First-principles data

Formula	Space group	Functional	Result	measured
SrPb5S6	C2/m, no. 12	HSE06 hybrid DFT	calculated min. direct gap 1.49 eV; calculated band-gap energy (incl. SOC) 1.01 eV; calculated Eg^dir (with SOC) 1.01 eV	-
Mg2ScPN4	Pmn21	HSE06 hybrid DFT	calculated min. direct gap 4.06 eV; calculated band-gap energy (incl. SOC) 4.03 eV	-
CoCrO4	Pnma	HSE06 hybrid DFT	calculated min. direct gap 2.52 eV	-
C12H44N4O16P4	P-1, no. 2	HSE06 hybrid DFT	calculated min. direct gap 7.75 eV; calculated band-gap energy (incl. SOC) 7.75 eV	-
LiPaVO5	C2/c	HSE06 hybrid DFT	calculated min. direct gap 2.25 eV; calculated band-gap energy (incl. SOC) 2.26 eV	-
CeNiNpO6	P-31c	HSE06 hybrid DFT	calculated min. direct gap 3.00 eV	-
BaHgSnS4	Ama2	HSE06 hybrid DFT	calculated min. direct gap 2.94 eV; calculated band-gap energy (incl. SOC) 2.91 eV; calculated Eg^dir (with SOC) 2.93 eV	band gap 2.77 eV (powder)
V(SO4)2	C2/m, no. 12	HSE06 hybrid DFT	calculated min. direct gap 3.06 eV	-
CuInZrTeSe2	Cmcm, no. 63	HSE06 hybrid DFT	calculated min. direct gap 0.45 eV; calculated band-gap energy (incl. SOC) 0.20 eV; calculated Eg^dir (with SOC) 0.35 eV	-
Sr2MnO4	P21/c, no. 14	HSE06 hybrid DFT	calculated min. direct gap 2.47 eV	-
MgGa2TeO6	C2/c, no. 15	HSE06 hybrid DFT	calculated min. direct gap 4.30 eV; calculated band-gap energy (incl. SOC) 4.23 eV; calculated Eg^dir (with SOC) 4.26 eV	-
Rb3VTe2S2	Fmm2, no. 42	HSE06 hybrid DFT	calculated min. direct gap 1.75 eV; calculated band-gap energy (incl. SOC) 1.68 eV; calculated Eg^dir (with SOC) 1.68 eV	-
Cs2ZnTiSe4	Fddd	HSE06 hybrid DFT	calculated min. direct gap 2.93 eV; calculated band-gap energy (incl. SOC) 2.92 eV	-
ScInSe2	R3m, no. 160	HSE06 hybrid DFT	calculated min. direct gap 1.75 eV; calculated band-gap energy (incl. SOC) 0.37 eV	-
ZnGeAsP	I212121, no. 24	GW (G₀W₀@r2SCAN)	calculated min. direct gap 1.68 eV; VBM quasiparticle weight Z 0.77; Z_CBM 0.78; calculated band-gap energy (incl. SOC) 1.63 eV; calculated Eg^dir (with SOC) 1.63 eV	-
Ba2(OH)2IBr	P3m1, no. 156	r2SCAN meta-GGA	calculated min. direct gap 4.22 eV; calculated band-gap energy (incl. SOC) 3.90 eV	-